Simulation summary

When Hf1 O4 Sn1 (space group Pnc2, #30) is calculated with AM05, the calculated Eg^dir is 2.761 eV. When Al4 O8 Sn1 (space group C2/m, #12) (+0.75% (001) biaxial strain) is calculated with PBE+D3(BJ), the calculated Eg^dir is 3.488 eV. When Mo1 Sn2 (space group P6222, #180) is calculated with HSE06@PBE (remark: doubtful: the step to a band edge, which was taken from another method's bands, may not hold here), the calculated Eg^dir is 0.760 eV. When 4H-ZnS (space group P63mc) (started as P63mc) is calculated with DFT (PBE), the calculated Eg^dir is 2.045 eV. In experiments on ZnS (P63mc), the band gap is 3.85 eV (4H). When Pb1 S2 Zn1 (space group P-6m2, #187) is calculated with rVV10, the calculated Eg^dir is 0.352 eV. We ran DFT (PBEsol) on HfO2 (space group I4/m) and found that its calculated Eg^dir is 4.428 eV. As measured, HfO2 (monoclinic, P21/c) has a smallest direct gap of 5.61 eV (powder, 300 K, diffuse reflectance). When Ga1 In2 O6 Sc1 (space group P-6m2, #187) is calculated with r2SCAN meta-GGA, the calculated Eg^dir is 2.344 eV. When Mg1 O2 Zn1 (space group P-3m1, #164) (under uniaxial strain of +1.2% in the [11-20] direction) is calculated with HSE06@PBE, the calculated Eg^dir is 3.730 eV. Measurements on Mg1 O2 Zn1 (alloy, P63mc) find a band gap of 4.5 eV (film). We ran HSE06@PBE on C1 O8 Si3 (space group C2/m, #12) (at 4 GPa) and found that its calculated Eg^dir is 5.226 eV. We ran GW (G0W0 from PBE) on AlB2N3 (space group P63/mcm) and found that its calculated Eg^dir is 4.487 eV. We ran DFT (PBE) on a sheet of YLuCl6 and found that its calculated Eg^dir is 5.193 eV. When Al1 Ga2 N3 (space group P3m1, #156) (biaxially strained by +4.5% in the (0001) plane, cell otherwise fixed) is calculated with LDA+SOC, the calculated Eg^dir is 1.747 eV. As measured, Al1 Ga2 N3 (alloy, P63mc) has a band gap of 4.09 eV (film, photoluminescence peak). We ran DFT (PBEsol) on normal spinel MgGa2O4 and found that its calculated Eg^dir is 3.086 eV. When AlInN2 (space group C2/m) is calculated with HSE06 hybrid DFT, the calculated Eg^dir is 3.145 eV. Measurements on Al0.5In0.5N (alloy, wurtzite, P63mc) find an optical gap of 2.56 eV (film, sputtered on sapphire, degenerate n-type 10^20-10^21 cm-3, Burstein-Moss shifted). When calcite-type InBO3 (-1.5% (0001) biaxial strain) is calculated with r2SCAN+rVV10, the calculated Eg^dir is 4.167 eV. When GaAlAs2 (space group P3m1) is calculated with GLLB-SC, the calculated Eg^dir is 1.149 eV. When In1 P1 (+2% (001) biaxial strain) is calculated with PBE+D4, the calculated Eg^dir is 0.409 eV. As measured, unstrained In1 P1 (cubic (-43m), F-43m) has a band gap of 1.35 eV. When β-GaS (space group P63/mmc) (-0.75% biaxial strain in the (0001) plane) is calculated with PBE+D3, the calculated Eg^dir is 1.693 eV. In the lab, unstrained GaS (P63/mmc) shows a smallest direct gap of 2.92 eV (modulated reflectance at room temperature). We ran GW (G0W0 from LDA) on Hf1 Pt1 S4 (space group P2/m, #10) (+0.8% (100) biaxial strain) (remark: doubtful: the step to a band edge, which was taken from another method's bands, may not hold here) and found that its calculated Eg^dir is 1.423 eV. When Ge1 O6 Si2 (space group C222, #21) (+1% (010) biaxial strain) is calculated with DFT (PBE), the calculated Eg^dir is 4.683 eV. When anatase-type ZrO2 (under uniaxial strain of +0.5% in the [001] direction) is calculated with DFT (PBE), the calculated Eg^dir is 4.033 eV. In the lab, unstrained ZrO2 (monoclinic, P21/c) shows a smallest direct gap of 5.3 eV (electron energy loss spectroscopy). We ran HSE06@PBE on In4GaAlP6 (space group Pm) (-3% uniaxial strain along [100]) and found that its calculated Eg^dir is 1.499 eV. When Ge4ScBi3Te10 (space group Pm) is calculated with LAK, the calculated Eg^dir is 0.435 eV. We ran PBE0@PBE on Na2CO3 (space group C2/m) (+2.4% biaxial strain in the (001) plane) and found that its calculated Eg^dir is 6.416 eV.